Computed values

SCAN run on (11-20)-oriented trigonal Ba2NH surface (P-3m1), 9.6 Å thick film finished: E_vac − E_VBM = 1.86 eV
HSE06 hybrid DFT run on tetragonal YbNi4As2 (P4_2/mnm) finished: theoretical band gap = 0.00 eV; vs measured: band gap 0 eV (a metal, no gap)
DFT (PBEsol) run on (110)-oriented monoclinic Li2CaI4 surface (C2/m), 13.0 Å thick film finished: theoretical minimum direct band gap = 3.792 eV
r2SCAN meta-GGA run on rhombohedral AuGaS2 (R-3m), O_S defect, substituted fraction x = 1/14 finished: lattice constant a = 3.561 Å, unit cell dimension c = 21.31 Å, mean dopant–neighbour distance over the 4 closest atoms = 2.118 Å, relative change in mean atomic volume = -3.289 %
DFT (PBEsol) run on (010)-oriented monoclinic Hf2Se3 surface (C2/c), 16.7 Å thick film finished: vacuum work function = 4.08 eV
HSE06 hybrid DFT run on MgCu2SiSe4 (Pmn21), Ag substituting for Cu, 1 in 8 finished: theoretical largest spacing between adjacent energy levels near the Fermi level = 2.071 eV, theoretical HOMO-LUMO gap = 2.071 eV
r2SCAN+SOC run on Cd7HgSe8 (P3m1), neutral Cd vacancy (site 3 of 7), 48-atom cell, from the pure elements (remark: doubtful: it includes the strain energy of another functional's geometry) finished: formation energy E_f = 3.64 eV
r2SCAN meta-GGA run on rhombohedral CrNbCN (R3m), neutral N_C defect, calculated in a cell of 28 atoms finished: mean outward displacement of first-shell atoms from the defect site = 0.022 Å, maximum host-atom displacement Δr_max = 0.045 Å